First-principles data

| Compound | Space group | Case | Functional | Remark | Result | experiment |
|---|---|---|---|---|---|---|
| orthorhombic ZnFe₁₄Ge | Cmmm | - | DFT-PBEsol | - | electronic DOS in a window of about ±0.4 eV centered on the Fermi energy 0.923 states/eV per atom; spin polarisation near the Fermi level 3.34 %; max. atomic spin moment ms 2.322 μ_B | - |
| hexagonal IrSc₆Sb₂ | P6̄2m | (101̄0) surface, 13.2 Å film | PET-OMAD-S (machine-learned potential) | - | surface energy per unit area 1.1 J m-2 | - |
| tetragonal Al₃Pt₄MgCa₂ | P4̄m2 | neutral Ca vacancy, 40-atom cell, from the pure elements | DFT-HSE06 | doubtful: it includes the strain energy of another functional's geometry | formation energy 3.1 eV | - |
| tetragonal Ga₂ZnY | P4/mmm | neutral interstitial Y, 32-atom cell, from the pure elements | DFT-PBEsol | - | formation energy -0.4 eV | - |
| orthorhombic MoSnIn₂O₈ | Cmmm | neutral In vacancy, 24-atom cell, from the pure elements | DFT-r2SCAN | - | formation energy 9.3 eV | - |
| tetragonal Al₄Pt₃IrSr₂ | P4̄m2 | neutral interstitial Ir, 30-atom cell | vdW-DF-C09 | doubtful: a label or description may not fit the structure that was computed | electronic DOS in a window of about ±0.4 eV centered on the Fermi energy 0.440 states/eV per atom | - |
| PtNi3 | I4/mmm | (100) surface, 7.2 Å film | SevenNet-l3i5 (machine-learned potential) | - | surface energy per unit area 2.2 J m-2 | - |
| Ti2RuSi2 | P4/mbm | - | DFT-r2SCAN | - | formation enthalpy -0.8 eV atom⁻¹ | - |
| orthorhombic CoZrGe | Pnma | (001) surface, 14.3 Å film | DFT-r2SCAN | - | electronic DOS in a window of about ±0.2 eV centered on the Fermi energy 0.809 states/eV per atom | - |
| PtAgCu2 | R-3m | - | DFT-PBEsol | - | calculated bandgap 0.0 eV | - |
| Hf2GaC | R-3m | (11-20) surface, 8.1 Å film | rev-vdW-DF2 | - | electronic DOS in a window of about ±0.2 eV centered on the Fermi energy 0.573 states/eV per atom | - |
| NbGa5Se9 | P1 | far pair | DFT-r2SCAN | - | net spin magnetization integrated over the cell 4 μ_B; max. atomic spin moment ms 1.231 μ_B; energy change ΔE on forming the pair from isolated defects -0.030 eV | - |
| Pd5In6 | C2/m | neutral In vacancy (12-fold site), 33-atom cell, Pd-rich | SG4 | doubtful: it includes the strain energy of another functional's geometry | formation energy 0.8 eV | - |
| tetragonal CrMo₂W | P4/mmm | Fe at the Mo position, 1 in 16 | DFT-r2SCAN | doubtful: the cells may be in different spin or electronic states, so their differences needn't come from the stated change | electronic DOS in a window of about ±0.4 eV centered on the Fermi energy 0.580 states/eV per atom; net spin magnetization integrated over the cell 5.798 μ_B | - |
| Hf2AlC MAX phase | P63/mmc | (10-10) surface, 11.2 Å film | HSEsol | doubtful: it includes the strain energy of another functional's geometry | surface energy per unit area 2.8 J m-2 | - |
| orthorhombic AsS | P2₁2₁2₁ | - | rVV10 | - | calculated largest Eg near the Fermi energy 1.298 eV; calculated highest occupied to lowest unoccupied eigenvalue gap 1.298 eV | AsS (α-realgar, P21/c): band gap 2.4 eV |
| orthorhombic AgYTeS | Cmm2 | - | rSCAN | - | formation energy referenced to the P4̄21m phases of YAgS₂ and YAgTe₂ 28.21 meV/atom | - |
| orthorhombic Al₂GaNiPd₂Hf₃ | Amm2 | - | DFT-PBEsol | - | Debye temperature ΘD from the average sound velocity 346.4 K | - |
| monoclinic In₂Mg | C2/c | (001) surface, 6.9 Å film | DFT-HSE06 | - | calculated bandgap 0.0 eV | - |
| L10 CuAu | P4/mmm | - | EAM (force field) | - | volume 14 Å³/atom | volume 14.39 Å³/atom (diffraction) |
| monoclinic Al₂Cu₉Y₃ | C2/m | neutral Cu vacancy (6-fold site), 28-atom cell | DFT-PBEsol | - | electronic DOS in a window of about ±0.4 eV centered on the Fermi energy 0.528 states/eV per atom | - |
| orthorhombic Sn₂CaSrO₆ | Pmn2₁ | N at the O position (site 4 of 4), 1 in 24 | SevenNet-l3i5 (machine-learned potential) | - | substitution energy 5.0 eV | - |
| orthorhombic HgCu₂SiSe₂Te₂ | Fmm2 | neutral Hg-on-Si antisite defect, 32-atom cell | DFT-r2SCAN | - | calculated highest occupied to lowest unoccupied eigenvalue gap 0.000 eV | - |
| orthorhombic Ir₅CrTi₆ | Cmmm | - | DFT-HSE06 | - | electronic DOS in a window of about ±0.4 eV centered on the Fermi energy 0.502 states/eV per atom | - |